Calculated properties

Compound  Space group  System  Functional  Remark  Result  measured
C2CdN2Se2  C2/m, #12  pressure: 0.5 GPa  r2SCAN+D3(BJ)  -  calculated smallest direct gap 2.385 eV  -
C16H30Si2  P-1  at 1.5 GPa  r2SCAN+D3(BJ)  doubtful: two programs disagree under rVV10  unit cell dimension b 8.425 angstrom; ΔV/V -11.23 %  C16H30Si2 (P-1): a = 6.363, b = 8.963, c = 9.157 Å (single crystal, 178 K, single-crystal X-ray diffraction, on the paper's own axes)
CePt2Al3  P6/mmm  -  RPA@PBEsol  doubtful: it includes the strain energy of another functional's geometry  formation energy per atom -1.02 eV/atom  -
CuGa2MnPd4  P4/mmm, #123  -  DFT (PBEsol)  -  lattice parameter a 4.426 angstrom; lattice parameter c 5.656 angstrom; density 10.25 g/cm3; ⟨dNN⟩ 2.625 angstrom; minimum first-shell coordination distance d_min of Mn 2.627 angstrom; longest Mn–neighbour distance in the first coordination sphere 3.130 angstrom  -
GeIr2Mo2Si3  P4mm, #99  -  PET-OMat-S (machine-learned potential)  -  mean atomic volume 14.1 Å^3/atom  -
BaO8S2Zn  P-3, #147  -  hybrid DFT (HSE06)  -  mean atomic volume 13.7 Å^3/atom  -
PbSn5Te6  C2/m  -  TM  doubtful: the cell isn't fully relaxed  mean atomic volume 31.5 Å^3/atom  -
CaCl6SbTl  P312, #149  lattice parameters set to CsCaSbCl6 values  DFT (r2SCAN)  -  electron band mass 1.35 m_0  -